Computed values

Within rVV10, orthorhombic PdSe2 (Pbca) is found to have an average DOS within approximately ±0.4 eV of the Fermi level of 0.595 states/eV per atom. Mo3ReS8 (P-6m2, no. 187) (-3.6% (0001) biaxial strain, out-of-plane dimension fixed) was studied in GFN1-xTB (tight binding) (remark: doubtful: it relaxed to a cell whose proportions differ from the given one's by over 8%), where its average DOS within approximately ±0.4 eV of the Fermi level equals 0.246 states/eV per atom, its elastic strain energy equals 29.74 meV atom⁻¹ and its average of the two in-plane principal stresses (tension taken as positive) equals -7.753 GPa. Al6N5As (Cm, no. 8) was studied in PBEsol+D3, where its average DOS within approximately ±0.4 eV of the Fermi level equals 0.026 states/eV per atom. HfVO4 (Pmc21, no. 26) was studied in DFT-LDA, where its average DOS within approximately ±0.4 eV of the Fermi level equals 0.298 states/eV per atom and its highest spin moment of any atom equals 0.798 Bohr magnetons. ZnCdCu4O6 (Cm, no. 8) was studied in GGA-PBE, where its average DOS within approximately ±0.4 eV of the Fermi level equals 0.349 states/eV per atom. Within GGA-PBEsol, TiTaW2Co12 (Amm2, no. 38) (ε_biax = +0.75% in the (001) plane) is found to have an average DOS within approximately ±0.4 eV of the Fermi level of 0.986 states/eV per atom, an elastic strain energy of 2.201 meV atom⁻¹ and an average of the two in-plane principal stresses (tension taken as positive) of 4.253 GPa. Within WC, CoNiCuAl3 (Pm, no. 6) is found to have an average DOS within approximately ±0.4 eV of the Fermi level of 0.421 states/eV per atom, a spin polarisation in the vicinity of the Fermi level of -5.10 % and a highest spin moment of any atom of 0.424 Bohr magnetons. V2WMoS8 (P3m1) was studied in PBE+D3(BJ), where its average DOS within approximately ±0.4 eV of the Fermi level equals 0.265 states/eV per atom, its spin polarisation in the vicinity of the Fermi level equals -19.08 % and its highest spin moment of any atom equals 0.713 Bohr magnetons. Within GGA-PBEsol, Ni5AuZn6 (Pmmm, no. 47) (+1% axial strain in the [100] direction) is found to have an average DOS within approximately ±0.4 eV of the Fermi level of 0.347 states/eV per atom, an elastic strain energy of 0.334 meV atom⁻¹ and a uniaxial tensile stress (negative in compression) of 1.025 GPa. GaVTe4 (P2/m, no. 10) was studied in PBE+D3(BJ), where its average DOS within approximately ±0.4 eV of the Fermi level equals 0.585 states/eV per atom and its highest spin moment of any atom equals 1.156 Bohr magnetons. Within DFT-LDA, NbW3S8 (Pmm2, no. 25) is found to have an average DOS within approximately ±0.4 eV of the Fermi level of 0.268 states/eV per atom. Within GGA-PBE, W2MoReSe8 (P3m1, no. 156) (pressurized to 2 GPa) is found to have an average DOS within approximately ±0.4 eV of the Fermi level of 0.251 states/eV per atom and a highest spin moment of any atom of 0.000 Bohr magnetons. Within GGA-PBEsol, Ti2CrMoAl12 (P4/mmm, no. 123) (+1.5% axial strain in the [100] direction) is found to have an average DOS within approximately ±0.4 eV of the Fermi level of 0.425 states/eV per atom, a spin polarisation in the vicinity of the Fermi level of 2.12 %, a highest spin moment of any atom of 1.722 Bohr magnetons, an elastic strain energy of 1.505 meV atom⁻¹ and a uniaxial tensile stress (negative in compression) of 2.271 GPa. Within DFT-LDA, WSnS4 (Pmma, no. 51) is found to have an average DOS within approximately ±0.4 eV of the Fermi level of 0.331 states/eV per atom. Within GFN1-xTB (tight binding), ZrMo2ReS8 (P3m1, no. 156) (+2.4% (0001) biaxial strain, out-of-plane dimension fixed) (remark: doubtful: it relaxed to a cell whose proportions differ from the given one's by over 8%) is found to have an average DOS within approximately ±0.4 eV of the Fermi level of 0.276 states/eV per atom, an elastic strain energy of 12.17 meV atom⁻¹ and an average of the two in-plane principal stresses (tension taken as positive) of 4.234 GPa. Cr5FeSe3Te3 (P3m1) (-1.5% biaxial strain in the (0001) plane, other dimensions held) was studied in r²SCAN, where its average DOS within approximately ±0.4 eV of the Fermi level equals 0.503 states/eV per atom, its spin polarisation in the vicinity of the Fermi level equals 52.94 % and its highest spin moment of any atom equals 3.751 Bohr magnetons. TaNbW2Se8 (Pmm2) was studied in rev-vdW-DF2, where its average DOS within approximately ±0.4 eV of the Fermi level equals 0.383 states/eV per atom. Within GFN1-xTB (tight binding), NbW2MoS8 (P-6m2) is found to have an average DOS within approximately ±0.4 eV of the Fermi level of 0.241 states/eV per atom, a Voigt–Reuss–Hill shear modulus of 27.11 GPa, a Hill Young's modulus EH of 70.45 GPa, a C11 of 167.4 GPa, a C12 of 40.39 GPa and a C13 of 14.12 GPa. Within WC, Mg2Pt (P6222) is found to have an average DOS within approximately ±0.4 eV of the Fermi level of 0.336 states/eV per atom. Within WC, Ti2GaAl (Pmm2, no. 25) (-1.5% axial strain in the [100] direction) is found to have an average DOS within approximately ±0.4 eV of the Fermi level of 0.770 states/eV per atom. Sc2Ge2Te5 (P3m1, no. 156) (P3m1-ordered, unlike-pair fraction 14%) was studied in DFT-LDA, where its average DOS within approximately ±0.4 eV of the Fermi level equals 0.371 states/eV per atom. Within r²SCAN, Mn (Fmmm) is found to have an average DOS within approximately ±0.4 eV of the Fermi level of 1.159 states/eV per atom and a highest spin moment of any atom of 2.369 Bohr magnetons. When Mn (I-43m) is measured, the ordered moment is 0.2 μB (for Mn). Nb6C5 (C2/m) (on the lattice of Mo6C5) was studied in GGA-PBE, where its average DOS within approximately ±0.4 eV of the Fermi level equals 0.324 states/eV per atom. Mn3NiN (P-4m2, no. 115) (ε_biax = +1.2% in the (001) plane) was studied in GGA-PBEsol, where its average DOS within approximately ±0.4 eV of the Fermi level equals 0.896 states/eV per atom, its highest spin moment of any atom equals 2.609 Bohr magnetons, its elastic strain energy equals 3.191 meV atom⁻¹ and its average of the two in-plane principal stresses (tension taken as positive) equals 4.253 GPa.